NbO₂F (niobium dioxide fluoride) (P3₁21, no. 152) / r2SCAN+rVV10 / volume 15 Å³ per atom
BiNa₂KTe₃ (P2₁3, no. 198) / r2SCAN+rVV10 / volume 33 Å³ per atom
CsCl-type RhMg (Pm3̄m, no. 221) / r²SCAN / volume 15 Å³ per atom [experiment: volume 14.88 Å³/atom (diffraction)]
RuO₄ (ruthenium tetraoxide) (I4̄3m, no. 217) / GGA-PBEsol / volume 20 Å³ per atom